First-principles data

Crystal, Space group, Case, Functional, Remark, Result, observed
Ba2Ru3O10, C2/m, -, r²SCAN, -, density 6.29 g/cm³; energy above competing phases 24 meV/atom; cohesive energy 5.13 eV/atom; states at Fermi level 0.32 per eV per atom, -
sigma-phase Nb₂Pt, -, -, r²SCAN, -, net moment 0.00 μB per atom, -
Cd₃BeS₄, I4̄2m, -, perturbation theory (r²SCAN), -, "electronic permittivity, as AMSET was given it 5.4", -
Na2Pd3Sn5, Pnma, -, r²SCAN, -, density 7.32 g/cm³; energy above competing phases 37 meV/atom; cohesive energy 3.47 eV/atom; states at Fermi level 0.35 per eV per atom, -
SrCeO3, Pnma, -, HSEsol, -, net moment 0.00 μB per atom, -
Hf₄TaN₄, I4/m, -, r²SCAN, -, volume 12.5 Å³ per atom, -
Mg₂Sn₂AsP₃, C2, -, HSE, -, "least vertical distance from the electrons' band to the next, near its edge, in HSE06, up to 5 eV 0.30 eV", -
MgAl2GeN4, I-42m, -, G₀W₀@r²SCAN (with r²SCAN's spin-orbit coupling added), -, computed excess of the least direct gap over the band gap by G0W0 with spin-orbit coupling 0.00 eV, -
TiGeTe₄, Cmc2₁, -, vdW-DF3-opt2, -, net moment 0.00 μB per atom, -
K₂CuNbSe₄, Fddd, -, HSEsol, -, computed band gap 2.53 eV, -
monoclinic UFeGe, -, -, r²SCAN, the magnetic order is undecided, net moment 0.00 μB per atom, -
hexagonal La₂O₃, -, temperature: 300, HSE, -, lattice thermal conductivity in its best direction at 300 K by the Boltzmann equation in HSE06 3.34 W/(m K); mean lattice thermal conductivity with one isotope of each element at 300 K by the Boltzmann equation in HSE06 3.26 W/(m K); share of the heat-carrying phonons' scattering that is by four-phonon collisions at 300 K by the Boltzmann equation in HSE06 20.3 %; free path beyond which half of the heat is carried at 300 K by the Boltzmann equation in HSE06 7.8 nm; lattice thermal conductivity along a at 300 K by the Boltzmann equation in HSE06 3.34 W/(m K); lattice thermal conductivity along b at 300 K by the Boltzmann equation in HSE06 3.34 W/(m K), -
Cu₂InAlSe₂S₂, C2, -, r²SCAN, -, energy of formation -0.72 eV per atom, -
K₂LiNbSe₄, Fddd, -, r²SCAN+rVV10, -, density 3.45 g/cm³; energy above competing phases 9 meV/atom; cohesive energy 3.90 eV/atom, -
AlTaO₄, C2/m, temperature: 300, r²SCAN, -, lattice thermal conductivity along c at 300 K by the Boltzmann equation in r2SCAN 14.83 W/(m K), "thermal conductivity 3.9 W/(m K) (polycrystal, 94.5% dense, 298 K, laser flash with DSC heat capacity)"
Cd(VO)₂(PO₄)₂, Fdd2, -, HSE, without scattering by spins, lattice thermal conductivity along a at 300 K by the Boltzmann equation in HSE06 1.24 W/(m K); lattice thermal conductivity along b at 300 K by the Boltzmann equation in HSE06 1.33 W/(m K); lattice thermal conductivity along c at 300 K by the Boltzmann equation in HSE06 1.54 W/(m K); mean lattice thermal conductivity with one isotope of each element at 300 K by the Boltzmann equation in HSE06 1.38 W/(m K); lattice thermal conductivity in its best direction at 300 K by the Boltzmann equation in HSE06 1.54 W/(m K), -